DFT results

compound & symmetry & case & measured & method & result \\
\hline
C4MnNS5 & C2/c & under 2 GPa & - & DFT-HSE06 & theoretical minimum direct band gap 1.812 eV; hole effective mass (harmonic mean over directions) 1.152 mₑ \\
gamma-N & - & - & N2 (Pa-3): optical gap 8.5 eV (film, 6 K, VUV absorption) & HSE06+D3(BJ) & theoretical minimum direct band gap 9.062 eV \\
LaO2 & C2/m & - & - & MS1 & theoretical minimum direct band gap 4.197 eV \\
SrCuOF & P4/nmm & - & - & HSEsol & theoretical minimum direct band gap 1.589 eV \\